Computed values

crystal & space group & case & theory & remark & result & measured \\
\hline
Na2SrCdSb2 & Pmc21 & - & PBE & doubtful: the gap is so narrow that the bands may be inverted & hole mass (harmonic mean over directions) 0.128 m_e & - \\
Ge4S7Se & P3m1 & +3% biaxial strain in the (0001) plane & PBE+D3 & - & volume 21.0 Å³/atom & - \\
ordered PbS$_{0.5}$Te$_{0.5}$ & R$\bar{3}$m, No. 166 & - & PBE0 & - & calculated band gap 1.47 eV & - \\
Ge3Si & P-4m2 & -3% biaxial strain in the (100) plane & rVV10 & without LO-TO splitting & highest zone-center phonon frequency 394 cm-1 & - \\
InGa2Sb3 & I-4m2 & +1.2% biaxial strain in the (100) plane & r2SCAN & - & lattice constant c 19.03 Å; density 5.450 g/cm³; mean distance to the nearest neighbour 2.709 Å; shortest distance from Ga to its first shell of neighbours 2.682 Å; longest distance from Ga to its first shell of neighbours 2.703 Å; strain normal to the (100) plane -0.623 % & - \\
WSTe & P$\bar{3}$m1, No. 164 & biaxially strained by -1.5% in the (0001) plane & PBE+D3(BJ) & - & lowest optical phonon at the zone centre (negative if imaginary) 28.72 cm⁻¹ & - \\
SnZnO$_{3}$ & R3c, No. 161 & - & TASK & - & mean electron effective mass 0.25 m_e & - \\
ferruccite (NaBF$_{4}$) & Cmcm, No. 63 & - & PBE & doubtful & lattice constant b 6.359 Å & a = 6.837, b = 6.262, c = 6.792 Å (diffraction, on the paper's own axes) \\
ordered In$_{0.5}$Ga$_{0.5}$TeH & Pmm2, No. 25 & - & PBE & - & volume 20.7 Å³/atom & - \\
PtIr$_{3}$Cu$_{6}$ & P$\bar{6}$m2, No. 187 & at a pressure of 8 GPa & LDA & - & volume 12.2 Å³/atom & - \\
Ti$_{3}$NbSi$_{2}$Pb$_{2}$ & Pmmm, No. 47 & at a pressure of 16 GPa & PBE & - & calculated band gap 0.00 eV & - \\
Si$_{2}$CGe & R3m, No. 160 & - & r2SCAN+D3(BJ) & - & density of states within about 0.2 eV of the Fermi level 0.171 states/eV per atom & - \\
TaBiBa$_{2}$O$_{6}$ & P4/mmm, No. 123 & at a pressure of 4 GPa & LDA & - & density of states within about 0.2 eV of the Fermi level 0.112 states/eV per atom & - \\
NiTi & P$\bar{6}$m2, No. 187 & at a pressure of 7.5 GPa & PBEsol & - & density of states within about 0.2 eV of the Fermi level 1.279 states/eV per atom; mean Fermi velocity 2.402 10⁵ m/s & - \\
BeZnS2 & P3m1 & -1.5% biaxial strain in the (0001) plane & MACE-MPA-0 (machine-learned potential) & - & volume 16.9 Å³/atom & - \\
chalcopyrite InCuSe$_{2}$ & I$\bar{4}$2d, No. 122 & - & PBE & - & lattice constant a 5.869 Å; lattice constant c 11.81 Å; density 5.492 g/cm³; mean distance to the nearest neighbour 2.500 Å; shortest distance from Cu to its first shell of neighbours 2.449 Å; longest distance from Cu to its first shell of neighbours 2.449 Å & a = 5.782, c = 11.62 Å (tetragonal), density 5.78 g/cm³ (tetragonal) \\